Computed values

TiPdIn (space group #63) by PBEsol (remark: doubtful: two programs disagree under PBEsol) → magnetization M 0.16 μB/atom
HfVP (space group #189) by vdW-DF → magnetization M 0.32 μB/atom
full-Heusler MnCo2Al, (001) plane strained biaxially by +1.6% by r2SCAN+rVV10 → magnetization M 1.04 μB/atom; vs experiment: unstrained MnCo2Al (Fm-3m): saturation moment per atom 0.99 μB (polycrystal, 5 K, SQUID magnetometry)
ZrV3Ru4 (space group Im-3m) by LDA (VWN) → magnetization M 0.13 μB/atom
ordered MnCo2Al1.5In1.5 (space group #139) by HSE06 → magnetization M 1.11 μB/atom
CoPd3 (space group #123), (001) plane strained biaxially by -2% by r2SCAN → magnetization M 0.70 μB/atom; vs experiment: unstrained CoPd3 (phase not stated): saturation moment per atom 0.84 μB
NdCuSi (space group #194) by HSE06 → magnetization M 1.01 μB/atom
NbVCo2Sb2 (space group #115) by TM → magnetization M 0.33 μB/atom
MnPd5 (space group #189), sheared by +6.75% between the [1-100] and [11-20] axes by HISS (remark: not the ground state) → magnetization M 0.96 μB/atom
OsHBr6 (space group C2/m) by rVV10 → magnetization M 0.00 μB/atom
Cr3Si (space group #225) by LDA → magnetization M 0.00 μB/atom
NiSiO3 (space group R3c) by r2SCAN → magnetization M 0.40 μB/atom
MoS2 (space group R-3m), on the lattice of HfS2 by rVV10+SOC (remark: doubtful) → magnetization M 0.25 μB/atom
Co3Ni (space group Pm-3m), at 3 GPa by r2SCAN+SOC → magnetization M 1.55 μB/atom
VSnS2Se2 (space group P-3m1) by HSE06+D3(BJ) → magnetization M 0.17 μB/atom
ordered YFe2Si0.5Ge1.5 (space group #38) by r2SCAN+SOC → magnetization M 0.86 μB/atom
Co3Ag2Ru3 (space group P3m1) by HSE12s (remark: not the ground state) → magnetization M 1.57 μB/atom
Li3CeBi2 (space group #164) by r2SCAN+SOC → magnetization M 0.17 μB/atom
FeCo5 (space group #189) by HISS (remark: doubtful: the cell isn't fully relaxed) → magnetization M 2.24 μB/atom
TiAgCo4 (space group F-43m) by PBEsol (remark: doubtful) → magnetization M 0.75 μB/atom
FeB2O4 (space group #15) by HSE06 (remark: not the ground state) → magnetization M 0.57 μB/atom
FeIr5 (space group Cmmm), +2.4% uniaxial strain along [100], other dimensions held by HSE06 → magnetization M 0.00 μB/atom
MnHgCl2 (space group C2/m) by HSE06 (remark: doubtful: it relaxed to a cell whose proportions differ from the given one's by over 8%) → magnetization M 0.00 μB/atom
H4FeO2Br2 (space group #12) by AM05+U+SOC → magnetization M 0.44 μB/atom